{"compound": "Ce2Se2BrCl", "space_group": "P-4m2, #115", "system": "superlattice with 1/1 periodicity", "method": "SevenNet-l3i5 (machine-learned potential)", "GH [GPa]": 25.20, "E_Hill [GPa]": 65.76, "highest phonon frequency at q = 0 for the cell used in the calculation [cm-1]": 214.2, "isotropic Poisson ratio (VRH)": 0.305, "longitudinal wave speed cL in a polycrystal [km s⁻¹]": 3.880, "polycrystalline shear wave velocity [km s⁻¹]": 2.056}
{"compound": "B1 SrO", "method": "MVS", "harmonic average of the effective mass of holes over crystal directions [m₀]": 0.918}
{"compound": "SnSiO4", "space_group": "Cmmm", "method": "DFT-r2SCAN", "lattice parameter a [Å]": 6.254, "unit-cell parameter b [Å]": 6.426, "c lattice constant [Å]": 2.950, "density [g/cm^3]": 5.903, "mean nearest-neighbor separation [Å]": 1.834, "mean nearest-neighbour (NN) distance of silicon for a coordination number of 6 [Å]": 1.827}
{"compound": "wurtzite GaAs", "space_group": "P63mc, #186", "method": "DFT-PBEsol", "average volume per atom [Å³ per atom]": 22.7, "experiment": "GaAs (F-43m): volume 22.59 Å³/atom (diffraction)"}
{"compound": "KRbCu2C4", "space_group": "P4/mmm, #123", "system": "superlattice with 1/1 periodicity", "method": "DFT-HSE06", "remark": "doubtful", "electron effective mass m* [m₀]": 0.66}
{"compound": "NbVRu3Ge2", "space_group": "R3m", "system": "1 + 1 superlattice", "method": "DFT-r2SCAN", "average volume per atom [Å³ per atom]": 15.1}
{"compound": "ordered Mg0.5Zn0.5S", "space_group": "P3m1, #156", "system": "superlattice with 1/1 periodicity", "method": "r²SCAN+rVV10", "calculated VBM–CBM gap [eV]": 3.04}
{"compound": "ordered Fe3Si0.5Ge0.5", "space_group": "Pm-3, #200", "system": "superlattice with 1/1 periodicity", "method": "DFT (LDA)", "Debye temperature derived from elastic moduli [K]": 517.7}
{"compound": "Pb2Bi2S5", "system": "sheet, two layers, turned 180°, S over a deeper S", "method": "DFT-HSE06", "calculated smallest valence-to-conduction band gap at the same k-point [eV]": 1.299}
{"compound": "NiIrGe2", "space_group": "P21/c, #14", "system": "superlattice with 2/2 periodicity", "method": "DFT-r2SCAN", "average volume per atom [Å³ per atom]": 14.5}
{"compound": "galena (PbS)", "space_group": "Fm-3m", "method": "DFT-PBEsol", "longitudinal wave speed cL in a polycrystal [km s⁻¹]": 3.675, "polycrystalline shear wave velocity [km s⁻¹]": 2.070, "Debye temperature derived from elastic moduli [K]": 232.3, "experiment": "longitudinal speed of sound 3450 m/s (300 K, ultrasonic pulse-echo), transverse speed of sound 1900 m/s (300 K, ultrasonic pulse-echo), Debye temperature 227 K (200 K, calorimetric)"}
{"compound": "Zr6MnInBi", "space_group": "P-6, #174", "method": "MACE-MPA-0 (machine-learned potential)", "average volume per atom [Å³ per atom]": 22.2}